Calculated properties

At the DFT-PBE level, tetragonal Ni8CN (No. 123) (FM spin arrangement) (remark: doubtful) shows a DOS spin polarization near E_F of -40.34 %.
According to SevenNet-l3i5 (machine-learned potential), Cu4AlGa3O8 (P-3m1) (remark: without LO-TO splitting) has an ω_max(Γ) of 751 cm⁻¹.
At the PBE+D3(BJ) level, AgH4BiO4 (P2/m) shows a calculated minimum direct band gap of 1.113 eV.
According to mBJ, orthorhombic TiSiO4 (No. 65) has a hole effective mass (harmonic mean over directions) of 1.865 m₀.
According to HSE06@PBE, cubic Sn3N4 (No. 220) has a calculated band gap of 1.04 eV. In the lab, Sn3N4 (Fd-3m) shows a band gap of 1.6 eV (powder, soft X-ray absorption and emission spectroscopy).
According to rVV10, hexagonal WMo3Se8 (No. 187) has a ΔH_f of -0.56 eV per atom.
At the hybrid DFT (HSE06) level, hexagonal InAlO3 (No. 194) shows a calculated band gap of 4.04 eV.
At the DFT-PBEsol level, CsCl-type LiHg (No. 221) shows a cell volume per atom of 17.5 A^3/atom. Measurements on it find a volume of 17.76 Å³/atom (diffraction).
According to optB86b-vdW, MgAl2SnO6 (R32) has an electron effective mass of 0.33 m₀.
At the DFT-PBE level, hexagonal Cd2Bi (No. 191) (lattice parameters set to In2Bi values) shows a mean distance to the closest neighbouring atom of 3.255 angstrom and a mean Cd-site bond distance (CN = 11) of 3.462 angstrom.
According to DFT (LDA), TaMnAl10 (P312) has a mean density of states in a window of roughly ±0.4 eV centred on E_F of 0.266 states/eV per atom.
At the PET-OMat-S (machine-learned potential) level, rutile GeO2 (P42/mnm) (+3.38% shear strain between [110] and [001]) (remark: without LO-TO splitting) shows an ω_max(Γ) of 782 cm⁻¹. Measurements on unstrained GeO2 (rutile-type, P42/mnm) find a highest zone-centre phonon of 873 cm⁻¹ (300 K, micro-Raman spectroscopy).
According to PBE+D3(BJ), AlB2N3 (Amm2) has a unit-cell parameter a of 6.701 angstrom, a lattice parameter b of 2.698 angstrom, a lattice constant c of 14.44 angstrom, a crystallographic density D_x of 2.305 g/cm³, a mean distance to the closest neighbouring atom of 1.546 angstrom and a shortest N–neighbor distance in the first coordination shell of 1.360 angstrom.
At the Stillinger-Weber (force field) level, a nanosheet of WMoSe4 (biaxially strained in plane by +2%) shows an energy difference ΔE with respect to the unstrained lattice of 10.82 meV per atom and an avg. in-plane σ_2D (tension > 0) of 2.661 N/m.
According to DFT-PBE, orthorhombic MgZnO2 (No. 31) has a unit-cell parameter a of 3.271 angstrom, a lattice parameter b of 6.509 angstrom, a lattice constant c of 4.614 angstrom, a crystallographic density D_x of 4.114 g/cm³, a mean distance to the closest neighbouring atom of 1.990 angstrom and a shortest Zn nearest-neighbor distance of 2.004 angstrom.
At the DFT (r2SCAN) level, hexagonal Mo2Ga (No. 194) shows a cell volume per atom of 15.2 A^3/atom.
According to DFT-PBEsol, orthorhombic SnSiC2 (No. 25) has a mean density of states in a window of roughly ±0.2 eV centred on E_F of 0.333 states/eV per atom and a ⟨v_F⟩ of 6.314 10⁵ m/s.
At the PBE+D3(BJ) level, hexagonal V2TaMoS8 (No. 187) ((0001) plane strained biaxially by +2.25%) shows a net magnetization of 0.15 μB per atom.
According to DFT-PBE, S (P3121) (remark: doubtful: it relaxed to a cell whose proportions differ from the given one's by over 8%) has a cell volume per atom of 32.8 A^3/atom. In the lab, S (Fddd) shows a volume of 25.78 Å³/atom (diffraction).
According to PBE+D3, hexagonal AlBNAs (No. 187) (1.5 GPa) (remark: without LO-TO splitting) has an ω_max(Γ) of 963 cm⁻¹.
At the r2SCAN+D3(BJ) level, NbWSSe3 (P3m1) shows a cell volume per atom of 20.6 A^3/atom.
At the DFT-PBEsol level, orthorhombic Ag2In2TeSe3 (No. 42) shows a ΔH_f of -0.32 eV per atom.
According to rev-vdW-DF2, InAuB2C2 (P-3m1) has a mean density of states in a window of roughly ±0.2 eV centred on E_F of 0.227 states/eV per atom.
According to MACE-MPA-0 (machine-learned potential), tetragonal Hf2SnSiO8 (No. 119) (remark: without LO-TO splitting) has an ω_max(Γ) of 918 cm⁻¹.
According to DFT (r2SCAN), cubic Fe3Ni (No. 225) (3 GPa) has a net magnetization of 2.28 μB per atom.
According to DFT-PBEsol, MnCo7 (P4/mmm) has a net magnetization of 1.34 μB per atom.
At the DFT-PBEsol level, hexagonal Ta2Al3C4 (No. 194) (+1% strain applied along the [1-100] axis) shows a cell volume per atom of 11.1 A^3/atom.
According to PET-OMat-S (machine-learned potential), rhombohedral PtNiSi4 (No. 166) has a shear modulus (VRH average) of 19.83 GPa, a polycrystalline Young's modulus (Hill) of 56.74 GPa, a C11 of 162.1 GPa, a C12 of 110.8 GPa, a C13 of 131.0 GPa and a C33 of 165.4 GPa.
At the DFT-PBEsol level, a nanosheet of CrGeTe3 (biaxially strained in plane by +1.2%) shows a net magnetization of 0.60 μB per atom.
According to DFT-PBE, Al2PBi (R3m) (+1.5% biaxial strain in the (11-20) plane) has a mean density of states in a window of roughly ±0.2 eV centred on E_F of 0.063 states/eV per atom, an energy difference ΔE with respect to the unstrained lattice of 4.049 meV per atom and a mean in-plane stress σ_∥ (positive = tensile) of 1.601 GPa.
At the PET-MAD-S 1.6 (machine-learned potential) level, L11 PtPd shows a cell volume per atom of 15.1 A^3/atom.
At the DFT (LDA) level, rhombohedral CuBiNCl (No. 160) (remark: without LO-TO splitting) shows an ω_max(Γ) of 370 cm⁻¹.